First-principles data

Crystal, Space group, System, Theory, Remark, Average volume per atom [Å³ per atom], experiment
ordered AgInS1.5Te0.25Se0.25, P1, -, GGA-PBEsol, -, 25.2, -
CoPt2Ni5, Cmmm, -, GGA-PBEsol, -, 11.7, -
C3H3IO2, Cmce, under an applied pressure of 2 GPa, SevenNet-0+D3(BJ) (machine-learned potential), -, 11.6, "C3H3IO2 (Cmce) at ambient pressure: volume = 13.97 Å³/atom (213 K, diffraction)"
cristobalite-type GeO2, P41212, -, r²SCAN, doubtful: two programs disagree under PBEsol, 14.7, GeO2 (P42/mnm): volume = 9.20 Å³/atom (diffraction)